Calculated properties

compound & space group & system & method & remark & result & lab value \\
\hline
Ca$_{3}$PdNi & P2$_{1}$/m & - & PET-OMat-S (machine-learned potential) & - & bulk modulus B$_{0}$ 37 GPa & - \\
BaAlGa$_{3}$O$_{7}$ & P6$_{3}$ & - & HSE06 hybrid DFT & - & formation enthalpy -2.43 eV per atom & - \\
Zr$_{6}$C$_{2}$NSe$_{3}$ & C2/m & Cl$_{\mathrm{Se}}$ defect (site 1 of 2), 1 in 9 & r2SCAN meta-GGA & - & substitutional energy 0.35 eV & - \\
YTl$_{2}$BiS$_{4}$ & P2/m & S$_{\mathrm{Bi}}^{0}$ defect, 32-atom cell & r2SCAN meta-GGA & - & calculated largest spacing between adjacent energy levels near the Fermi level 0.807 eV; calculated HOMO-LUMO energy gap ΔE$_{HL}$ 0.000 eV & - \\
LaPdMnGe2 & I-4m2 & - & HSE06 hybrid DFT & - & calculated band gap E$_{g}$ 0.00 eV & - \\
WMoS$_{2}$Te$_{2}$ & Pm & As$_{\mathrm{Te}}$ defect (site 2 of 4), 1 in 8 & optB88-vdW & doubtful: it includes the strain energy of another functional's geometry & substitutional energy 0.51 eV & - \\
BaCaLa(100) slab & P4/nmm & 9.8 Å film & BEEF-vdW & - & density of electronic states g(E) within roughly 0.2 eV on either side of the Fermi level 1.806 states/eV per atom & - \\
half-Heusler TiRhSb(110) slab & - & 4.3 Å film & r2SCAN meta-GGA & - & electron affinity 4.03 eV & - \\
shcherbinaite (V$_{2}$O$_{5}$) & - & (100) facet, 7.1 Å film & r2SCAN meta-GGA & - & electron affinity 5.67 eV & V2O5 (Pmmn): electron affinity 6.46 eV \\
Mg$_{2}$GeO$_{4}$ & Fddd & Vac$_{\mathrm{O}}^{0}$ defect, 28-atom cell, from the pure elements & SevenNet-0 (machine-learned potential) & - & formation energy E$_{f}$ 3.77 eV & - \\
La$_{2}$Rh(11$\bar{2}$0) slab & R$\bar{3}$m & 8.5 Å film & optPBE-vdW & - & work function Φ 3.17 eV & - \\
Sr3CoRh2Ir3Ge6 & F222 & - & optB88-vdW & - & density of electronic states g(E) within roughly 0.4 eV on either side of the Fermi level 0.370 states/eV per atom & - \\
Fe$_{2}$Co$_{5}$Si & Pbam & Vac$_{\mathrm{Fe}}^{0}$ defect, 32-atom cell & HSE06 hybrid DFT & - & density of electronic states g(E) within roughly 0.4 eV on either side of the Fermi level 0.276 states/eV per atom; spin polarisation near the Fermi level -14.49 %; total magnetization of the cell 55.54 Bohr magnetons; largest atomic spin magnetic moment 3.291 Bohr magnetons & - \\
Nb8Fe2PdSb4 & C2 & - & r2SCAN meta-GGA & - & unit-cell edge length a 11.62 Å; lattice parameter b 10.55 Å; unit-cell parameter c 4.918 Å & - \\
TiIr & Cmcm & - & HSE06 hybrid DFT & doubtful: it includes the strain energy of another functional's geometry & formation enthalpy -1.04 eV per atom & - \\
Ba3Sc2BiO9 & P-3m1 & neutral Sc-on-Ba antisite (site 1 of 2), 30-atom cell, from the pure elements & r2SCAN meta-GGA & - & formation energy E$_{f}$ -1.69 eV & - \\
Ti$_{2}$Pd$_{2}$Ni$_{2}$InAl & P$\bar{4}$m2 & Ni$_{\mathrm{In}}^{0}$ defect, 32-atom cell & r2SCAN meta-GGA & doubtful: the average over energy may be far from the value at the Fermi level itself, and can even change the other way & density of electronic states g(E) within roughly 0.4 eV on either side of the Fermi level 0.743 states/eV per atom & - \\
NiAlGe & F-43m & (110) surface, 5.9 Å film & r2SCAN meta-GGA & - & average nearest-neighbor distance ⟨d$_{NN}$⟩ 2.391 Å; slab thickness between the outermost nuclei 3.954 Å; shortest nearest-neighbor distance 2.375 Å & - \\
YScB$_{4}$ & P6/mmm & Ca$_{\mathrm{Y}}$ defect, 1 in 9 & r2SCAN meta-GGA & - & unit-cell edge length a 3.213 Å; unit-cell parameter c 7.422 Å; average bond length at the dopant site (12 nearest neighbors) 2.724 Å; change in average atomic volume -0.030 % & - \\
Ba6AgN & R-3 & neutral N vacancy, 32-atom cell & HISS & - & density of electronic states g(E) within roughly 0.4 eV on either side of the Fermi level 0.908 states/eV per atom & - \\
K$_{2}$PbSeTe(010) slab & P2$_{1}$/m & 9.0 Å film & HSE06 hybrid DFT & - & ionisation energy 4.11 eV & - \\
La2AuGe & Fm-3m & (110) surface, 7.9 Å film & r2SCAN+SOC & - & density of electronic states g(E) within roughly 0.2 eV on either side of the Fermi level 0.890 states/eV per atom & - \\
NiZrGeAs & P4/nmm & Pt substituting for Ni, 1 in 8 & r2SCAN+rVV10 & - & density of electronic states g(E) within roughly 0.4 eV on either side of the Fermi level 0.478 states/eV per atom; spin polarisation near the Fermi level -31.04 %; largest atomic spin magnetic moment 0.465 Bohr magnetons & - \\
AgZn$_{2}$ & P6$_{3}$/mmc & - & r2SCAN meta-GGA & - & volume 15.0 Å3/atom & - \\
Li$_{2}$O & P4$_{2}$/mnm & - & HISS & - & calculated band gap E$_{g}$ 5.97 eV & Li2O (Fm-3m): band gap 8.0 eV \\
Sc5BiSb3Te & Cm & - & DFT (PBEsol) & - & calculated band gap E$_{g}$ 0.00 eV & - \\
TiAg2Al & - & (110) film, about 8 Å thick, with Ta for the outermost Ti & DFT (PBEsol) & - & density of electronic states g(E) within roughly 0.2 eV on either side of the Fermi level 0.648 states/eV per atom & - \\
Bi$_{3}$SbS$_{2}$Te$_{4}$ & Pm & - & rVV10 & - & volume 32.7 Å3/atom & - \\
MoGeSi(100) slab & P4/nmm & 5.1 Å film & PET-OMat-S (machine-learned potential) & - & surface energy per unit area 1.87 J/m² & - \\
CaRhZn & C2/m & Ag$_{\mathrm{Zn}}$ defect, 1 in 12 & DFT (PBEsol) & doubtful: it relaxed to a cell whose proportions differ from the given one's by over 8% & substitutional energy 0.42 eV & - \\
Ta$_{4}$NbGe$_{3}$ & I4/mcm & - & HISS & - & calculated band gap E$_{g}$ 0.00 eV & - \\
Sr$_{2}$Ag$_{2}$Ge & C2/c & - & r2SCAN meta-GGA & - & formation enthalpy -0.39 eV per atom & - \\